Calculated properties

When AgFeOSe (space group P4/nmm, #129) is calculated with r2SCAN (remark: has imaginary modes; without LO-TO splitting), the highest zone-center phonon is 548 cm⁻¹. When CuF6Te (space group P-1, #2) is calculated with r2SCAN (remark: without LO-TO splitting), the highest zone-center phonon is 512 cm⁻¹. We ran r2SCAN on Ca3P4 (space group Fdd2) (remark: without LO-TO splitting) and found that its highest zone-center phonon is 423 cm⁻¹. Experiment gives CuO4S (Pnma) a highest zone-centre phonon of 1195 cm⁻¹ (powder, Raman). When chalcocyanite (CuO4S) is calculated with r2SCAN (remark: without LO-TO splitting), the highest zone-center phonon is 1194 cm⁻¹. We ran r2SCAN on Ba3SeO6 (space group R-3) (remark: without LO-TO splitting) and found that its highest zone-center phonon is 699 cm⁻¹. When BiCr2GaS6 (space group P2_1/m, #11) is calculated with r2SCAN (remark: without LO-TO splitting), the highest zone-center phonon is 408 cm⁻¹. When Cu4K2Se9Y4 (space group C2/m, #12) is calculated with r2SCAN (remark: without LO-TO splitting), the highest zone-center phonon is 224 cm⁻¹. When O3RuSr (space group C2/m, #12) is calculated with r2SCAN (remark: without LO-TO splitting), the highest zone-center phonon is 733 cm⁻¹. As measured, O4PY (I41/amd) has a highest zone-centre phonon of 1058 cm⁻¹ (Raman). We ran r2SCAN on zircon-type O4PY (remark: without LO-TO splitting) and found that its highest zone-center phonon is 1057 cm⁻¹. We ran r2SCAN+U on BFeH2O10P2Sr (space group C2/c, #15) (remark: without LO-TO splitting) and found that its highest zone-center phonon is 3206 cm⁻¹. When Ba2CaV2O8 (space group R-3m) is calculated with r2SCAN (remark: has imaginary modes; without LO-TO splitting), the highest zone-center phonon is 938 cm⁻¹. We ran r2SCAN on SrHfO3 (space group Imma) (remark: has imaginary modes; without LO-TO splitting) and found that its highest zone-center phonon is 822 cm⁻¹. Experimentally, Ga2O3 (beta, monoclinic, C2/m) has a highest zone-centre phonon of 767.3 cm⁻¹ (293 K, polarized micro-Raman). We ran r2SCAN on Rh2O3(II)-type Ga2O3 (remark: without LO-TO splitting) and found that its highest zone-center phonon is 736 cm⁻¹. Measurements on CaIrO3 (Cmcm) find a highest zone-centre phonon of 712 cm⁻¹ (powder, Raman spectroscopy). When CaIrO3 (space group P6_322, #182) is calculated with r2SCAN (remark: has imaginary modes; without LO-TO splitting), the highest zone-center phonon is 653 cm⁻¹. When AgLaNb2O7 (space group I-4m2, #119) is calculated with r2SCAN (remark: without LO-TO splitting), the highest zone-center phonon is 899 cm⁻¹. When GdY7O12 (space group I212121) is calculated with r2SCAN (remark: without LO-TO splitting), the highest zone-center phonon is 590 cm⁻¹. When B8La2O15 (space group P2/c, #13) is calculated with r2SCAN (remark: without LO-TO splitting), the highest zone-center phonon is 1289 cm⁻¹. When AgBa4F10 (space group R-3m, #166) is calculated with r2SCAN (remark: has imaginary modes; without LO-TO splitting), the highest zone-center phonon is 440 cm⁻¹. When NASICON-type As3KO12Zr2 is calculated with r2SCAN (remark: without LO-TO splitting), the highest zone-center phonon is 1009 cm⁻¹. We ran r2SCAN+U on Ni2O6PdTi (space group R3, #146) (remark: without LO-TO splitting) and found that its highest zone-center phonon is 698 cm⁻¹. When Ba2MgSi2O7 (space group P-421m) is calculated with r2SCAN (remark: without LO-TO splitting), the highest zone-center phonon is 983 cm⁻¹. When MnN2Se2 (space group C2/m, #12) is calculated with r2SCAN+rVV10 (remark: without LO-TO splitting), the highest zone-center phonon is 2398 cm⁻¹. We ran r2SCAN on Cs2F6KRh (space group Fm-3m, #225) (remark: without LO-TO splitting) and found that its highest zone-center phonon is 536 cm⁻¹. When InPS4 (space group I-4) is calculated with r2SCAN (remark: without LO-TO splitting), the highest zone-center phonon is 547 cm⁻¹. When ZnPt2RhO6 (space group Cmmm) is calculated with r2SCAN (remark: has imaginary modes; without LO-TO splitting), the highest zone-center phonon is 736 cm⁻¹. When monoclinic TaTe2 (space group C2/m, #12) is calculated with r2SCAN+rVV10 (remark: has imaginary modes; without LO-TO splitting), the highest zone-center phonon is 229 cm⁻¹. When C7H6N2S (space group P2_1/m, #11) is calculated with r2SCAN+rVV10 (remark: without LO-TO splitting), the highest zone-center phonon is 3329 cm⁻¹. When Ba2S5ScY (space group Cmc2_1, #36) is calculated with r2SCAN+rVV10 (remark: without LO-TO splitting), the highest zone-center phonon is 408 cm⁻¹. We ran r2SCAN on NaVSe2 (space group R-3m) (remark: without LO-TO splitting) and found that its highest zone-center phonon is 278 cm⁻¹. We ran r2SCAN on Al2BaO4 (space group Ama2, #40) (remark: without LO-TO splitting) and found that its highest zone-center phonon is 946 cm⁻¹. When AgAs3O8 (space group C2/m) is calculated with r2SCAN (remark: without LO-TO splitting), the highest zone-center phonon is 963 cm⁻¹. We ran r2SCAN on C15 HfZn2 (space group Fd-3m) (remark: without LO-TO splitting) and found that its highest zone-center phonon is 279 cm⁻¹.